Simulation summary

- CoTe5 in P2/m: HSE (remark: doubtful: it relaxed to a cell whose proportions differ from the given one's by over 8%) mean atomic volume 30 Å3/atom
- ScAu4Zn intermetallic in P-1, triclinic: PET-OMat-S (machine-learned potential) mean atomic volume 18 Å3/atom
- PdNi4 intermetallic in I4/m, tetragonal: PET-OMat-S (machine-learned potential) mean atomic volume 12 Å3/atom
- Cs2Li4Br5Cl in I-42m, at 1.5 GPa: DFT-LDA mean atomic volume 25 Å3/atom
- HgCu2SiSTe2Se in Cm, monoclinic: r2SCAN+D4 mean atomic volume 24 Å3/atom
- Mg2SeTe in R-3m, rhombohedral: rMS-RPBEl mean atomic volume 24 Å3/atom
- gallium aluminum arsenide Ga3AlAs4 in P3m1, trigonal: PET-OMAD-S (machine-learned potential) mean atomic volume 23 Å3/atom
- B1 cadmium selenide, under 2 GPa pressure: CHGNet 0.3.0 (machine-learned potential) mean atomic volume 23 Å3/atom; vs measured: CdSe (P63mc) at ambient pressure: volume = 28.05 Å³/atom (diffraction)
- MnCoNi3 intermetallic in Cm, monoclinic: SevenNet-l3i5 (machine-learned potential) mean atomic volume 11 Å3/atom
- magnesium cadmium telluride MgCdTe2 in Amm2, orthorhombic: MACE-MPA-0 (machine-learned potential) mean atomic volume 37 Å3/atom
- GaTaO4 in Cmmm, +3% uniaxial strain along [100]: GGA-PBEsol mean atomic volume 11 Å3/atom
- barium palladium aluminum silicide BaPdAlSi2 in I-4m2, tetragonal: r2SCAN+rVV10 mean atomic volume 20 Å3/atom